We ran DFT-PBE on hexagonal Sc3V2Si3 in #193 and found that its net magnetic moment μ is 0.00 μB/atom. When rhombohedral ordered RuGe0.25Si0.75 in #146 (+1.5% biaxial strain in the (0001) plane, other dimensions held) is calculated with DFT-PBEsol, the E(ε) − E(0) is 9.300 meV per atom and the mean in-plane stress σ_∥ (positive = tensile) is 7.231 GPa. We ran SevenNet-l3i5 (machine-learned potential) on AlNO4 in P3221 (remark: without LO-TO splitting) and found that its highest phonon wavenumber at q = 0 (without LO–TO splitting) is 1092 cm⁻¹. When hexagonal CrN in #187 is calculated with DFT-PBEsol, the cell volume per atom is 7.8 Å³ per atom. In experiments on CrN (Fm-3m), the volume is 8.92 Å³/atom (diffraction). When cubic NaH in #225 (-1% biaxial strain in the (001) plane) is calculated with DFT-PBEsol, the crystal density is 1.468 g/cm3, the ⟨d_NN⟩ is 2.373 Å, the shortest bond length from H to its first coordination sphere is 2.373 Å, the longest H–neighbour distance in the first coordination sphere is 2.410 Å and the out-of-plane strain ε_⊥ for the (001) orientation is 0.531 %. In the lab, unstrained NaH (rock-salt, Fm-3m) shows a density of 1.396 g/cm³. When cubic AlCu in #221 is calculated with EAM (force field), the total-energy difference E − E_P-1 is -53.23 meV per atom. We ran WC on tetragonal Ca2TiMnO6 in #123 (remark: not the ground state; doubtful) and found that its electronic DOS in a window of about ±0.2 eV centered on the Fermi energy is 0.073 states/eV per atom and its spin polarization around the Fermi energy is 86.97 %. When cubic SrSnO3 in Pm-3m (at 12 GPa) is calculated with DFT-PBE, the G_H is 105.6 GPa, the E_VRH is 269.0 GPa, the elastic stiffness constant C11 is 379.8 GPa, the elastic stiffness constant C12 is 107.0 GPa and the elastic stiffness constant C44 is 88.93 GPa. We ran DFT (LDA) on trigonal Bi2ScLuO6 in #156 and found that its m_e* is 0.39 m_0. When PbHfO3 in Pm-3m (on the lattice of PbTiO3) is calculated with DFT-PBEsol, the hole conductivity effective mass (directional harmonic mean) is 0.380 m_0. We ran DFT-r2SCAN on rhombohedral ordered CdS0.2Te0.8 in #160 and found that its m_e* is 0.11 m_0. We ran DFT-PBE on hexagonal ScSb in #194 and found that its crystal density is 4.363 g/cm3, its ⟨d_NN⟩ is 2.901 Å, its lattice parameter a is 5.024 Å, its c-axis lattice parameter is 5.805 Å and its ⟨d_NN⟩ (Sc site, 4-fold coordination) is 2.901 Å.